[DFT-r2SCAN] C2 O6 Rb2 Sr1 (R3̄m, no. 166): ab-plane effective electron mass = 0.60 m_e, me* along c = 0.82 m_e
[r2SCAN+rVV10] Cs5BiH2 (Cmcm): formation energy per atom = -0.38 eV atom⁻¹
[DFT-HSE06] BiIrO4 (P21/c): electron effective mass = 1.00 m_e
[r2SCAN shifted to the HSE06 gap] Li3 Pa1 Pu3 S8 (R3̄m, no. 166): RI (long-wavelength limit) = 2.78, high-frequency dielectric constant = 7.74, refractive index n (λ = 589 nm) = 2.62, optical anisotropy Δn in the long-wavelength limit = 0.697, refractive-index anisotropy at 589 nm = 0.368, direct optical absorption onset E_onset at 1 μm⁻¹ = 1.18 eV
[DFT-r2SCAN] As1 Sb2 Zr6 (Amm2, no. 38): calculated Eg^SOC = 0.00 eV
[DFT-r2SCAN] Gd1 K1 Na1 O5 Ta1 (P4/nmm, no. 129): Gd magnetic moment = 6.90 μB
[DFT-HSE06] Bi2FeGaO6 (P1): calculated Eg = 3.26 eV
[DFT-r2SCAN] Fe1 In2 La6 Ni1 (I4mm, no. 107): formation energy per atom = -0.26 eV atom⁻¹
[DFT-r2SCAN] Zn4Si2O7(OH)2 (Cm): formation energy per atom = -2.03 eV atom⁻¹
[DFT-HSE06] Eu1 Ga2 S2 Se2 (Cccm, no. 66): calculated smallest valence-to-conduction band separation at the same k-point = 2.13 eV
[DFT-r2SCAN] Hf1 Rh1 (Pnma, no. 62): Fermi-level DOS including spin-orbit effects = 0.38 per eV per atom, cohesion energy calculated with SO coupling = 6.56 eV atom⁻¹
[DFT-r2SCAN] CaTi2Rh2 (I4/mmm): Im ε_inter at ħω = 0.5 eV = 44, Im ε_inter at ħω = 0.75 eV = 33, Im ε_inter at ħω = 1 eV = 24, Im ε_inter at ħω = 1.25 eV = 21, Im ε_inter at ħω = 1.5 eV = 21, Im ε_inter at ħω = 2 eV = 15
[r2SCAN+U+rVV10] ordered TiI₀.₅Cl₂.₅ (Amm2, no. 38): modulus of the Ti atomic spin moment with SO coupling = 0.75 μB
[DFT-r2SCAN] Cs2 F6 Rb1 Y1 (Fm3̄m, no. 225): K/G = 2.71, longitudinal elastic wave velocity (vl) = 3.42 km/s, shear wave velocity = 1.70 km/s, Debye sound velocity vD = 1.91 km/s, Debye temperature = 201 K, lower limit of lattice thermal conductivity = 0.48 W/m·K
[DFT-r2SCAN] Ag1 Al1 Mg1 Zn1 (F4̄3m, no. 216): formation energy per atom = -0.04 eV atom⁻¹
[DFT-r2SCAN] La3RhIn5 (P-62m): per-atom electron population of the occupied In(5s) states = 1.1, occupied In 5s band center relative to the Fermi level = -5.66 eV, per-atom electron population of the occupied In(5p) states = 2.1, occupied In 5p band center relative to the Fermi level = -2.17 eV
[DFT-r2SCAN] MgHfZr6 (P4/mmm): per-atom electron population of the occupied Hf(5d) states = 2.9, occupied Hf 5d band center relative to the Fermi level = -1.50 eV, per-atom electron population of the occupied Zr(4d) states = 3.2, occupied Zr 4d band center relative to the Fermi level = -1.35 eV
[DFT-r2SCAN] Mn1 Nb2 Ta1 (P4/mmm, no. 123): DOS at EF = 1.06 per eV per atom
[DFT-r2SCAN] Cu1 Ga1 P1 Pd4 (P4/mmm, no. 123): reflectance at 450 nm = 53 %, reflectance at 550 nm = 56 %, reflectance at 633 nm = 56 %, reflectance at 650 nm = 56 %
[DFT-r2SCAN] Hf1 Sc2 Se4 (Cmmm, no. 65): calculated Eg^SOC = 0.00 eV
[r2SCAN shifted to the HSE06 gap] ordered CuGa₀.₅Al₀.₅S₂ (I4̄2m, no. 121): calculated offset of the absorption onset above the band gap = 0.08 eV, direct optical absorption onset E_onset at 10 μm⁻¹ = 3.46 eV, direct absorption coefficient at 589 nm = 0.00 per μm, ideal solar cell efficiency for a 0.5 μm thick absorber with direct absorption only = 15.8 %
[DFT-r2SCAN] La2RhAl3 (P63/mmc): Im ε_inter at ħω = 0.5 eV = 51, Im ε_inter at ħω = 0.75 eV = 33, Im ε_inter at ħω = 1 eV = 33, Im ε_inter at ħω = 1.25 eV = 31, Im ε_inter at ħω = 1.5 eV = 28, Im ε_inter at ħω = 2 eV = 24
[DFT-r2SCAN] Hf2 N3 Sc2 (C2/m, no. 12): Bader partial charge averaged over Sc sites = 1.52 e, Bader partial charge averaged over Hf sites = 1.51 e, Bader partial charge averaged over N sites = -2.02 e
[r2SCAN with spin–orbit coupling] Co1 Cu5 Ni4 (C2/m, no. 12): orbital moment μL of Co for spins parallel to [−0.90 0 1] = 0.068 μB, μ_orb of Co (spins ∥ b) = 0.067 μB
[r2SCAN+U] NdFeO3 (Pnma): compression modulus = 184 GPa
[DFT-r2SCAN] Au1 Hf1 Sc1 (C2/m, no. 12): Sc-3d N(EF) per eV per Sc atom = 0.85, Hf-5d N(EF) per eV per Hf atom = 0.78, Au-5d N(EF) per eV per Au atom = 0.10
[DFT-r2SCAN] Ga8 Mg2 Pd1 (P4/mmm, no. 123): Pd-4d N(EF) per eV per Pd atom = 0.17, Ga-4s N(EF) per eV per Ga atom = 0.11, Ga-4p N(EF) per eV per Ga atom = 0.28
[DFT-r2SCAN] F5 Ir1 Rb1 (C2/c, no. 15), 193Ir Mössbauer effect: isomeric shift of iridium referred to Ir metal = -1.84 mm/s
[DFT-r2SCAN] Ga3 Pd1 V12 (Pmmm, no. 47): per-atom electron population of the occupied Ga(4p) states = 2.7, occupied Ga 4p band center relative to the Fermi level = -2.93 eV
[DFT-r2SCAN] Cr4 V1 W3 (P4/mmm, no. 123): volume = 13.4 Å3/atom
[r2SCAN+rVV10] Au1 La1 Sb1 (Cm, no. 8): volume = 27.1 Å3/atom; vs expt.: Au1 La1 Sb1 (P63/mmc): volume = 26.13 Å³/atom (295 K, diffraction)
[DFT-r2SCAN] ordered PbZr₀.₅Ti₀.₅O₃ (R3m, no. 160): Bader partial charge averaged over Pb sites = 1.40 e, Bader partial charge averaged over Zr sites = 2.63 e, Bader partial charge averaged over Ti sites = 2.35 e, Bader partial charge averaged over O sites = -1.30 e